Computed values

Q: What does PBEsol give for CaCrMnP2 [No. 119]?
A: The unit-cell parameter a is 3.832 Å, the c is 10.08 Å, the ρ is 4.689 g cm⁻³ and the average nearest-neighbour interatomic distance is 2.424 Å.

Q: What does PBEsol give for Ba2AuN [R3m]?
A: The longitudinal sound velocity vl (polycrystalline) is 2.895 km/s, the transverse sound velocity vt of the polycrystalline aggregate is 1.462 km/s and the elastic-constant Debye temperature TD is 163.4 K.

Q: What does HSE06 give for YHfNO2 [No. 24]?
A: The cell volume per atom is 12.9 Å^3/atom.

Q: What does rVV10 give for C6H2B2Cl2S4 [No. 2] (at 2 GPa) (remark: doubtful)?
A: The CBM effective mass is 2.84 m_e.

Q: What does LDA (VWN) give for AgCu3Au3In [P-6m2]?
A: The DOS within ~0.2 eV of EF is 0.235 states/eV per atom.

Q: What does PBEsol give for Co3Ni2Cu2 [No. 160] (at 6 GPa)?
A: The DOS within ~0.2 eV of EF is 0.892 states/eV per atom, the electron spin polarization in an energy window around EF is -63.13 % and the maximum site-projected spin moment is 1.589 μB.

Task: estimate the PBEsol result for PdCu6Ge [No. 187].
Answer: cell volume per atom 12.2 Å^3/atom

Q: What does PBEsol give for MgAu5Ag2 [I4/mmm] (+1.5% biaxial strain in the (100) plane)?
A: The cell volume per atom is 16.9 Å^3/atom.

Task: estimate the HSE06 result for WSe2 [P-6m2] (at 0.5 GPa).
Answer: calculated band-gap energy 1.55 eV
In the lab, WSe2 (2H, P63/mmc) at ambient pressure shows a band gap of 1.3 eV (time-resolved ARPES).

Task: estimate the PBEsol result for Ba7Y3C2 [Cmmm] (on the lattice of Ba7Y3O2).
Answer: average nearest-neighbour interatomic distance 2.953 Å and mean distance d_avg of the 6 nearest atoms from the C site 2.807 Å

Q: What does HSE06 give for 2H-GaAs (+3.6% shear strain between [0001] and [1-100])?
A: The average nearest-neighbour interatomic distance is 2.447 Å, the shortest As nearest-neighbour distance is 2.445 Å and the distance from As to its farthest first-shell neighbor is 2.467 Å.

Q: What does SCAN give for ZrCu4Ga [No. 216]?
A: The DOS within ~0.2 eV of EF is 0.581 states/eV per atom.

Q: What does r2SCAN give for NbAu5 [No. 65] (+1% biaxial strain in the (001) plane)?
A: The distance from Nb to its farthest first-shell neighbor is 2.974 Å and the out-of-plane strain ε⊥ for the (001) orientation is -1.558 %.

Task: estimate the r2SCAN result for Ti3Co2Cu2Al [Pmm2].
Answer: magnetic moment 0.12 μB/atom

Q: What does PBEsol give for MgGd3O [No. 166]?
A: The cell volume per atom is 22.3 Å^3/atom.

Q: What does G0W0+BSE give for C10H10O4Te2 [No. 2] (at 1.5 GPa)?
A: The lowest direct exciton binding energy is 0.901 eV, the lowest bright exciton energy is 3.789 eV and the n(589 nm) with excitonic effects is 1.990.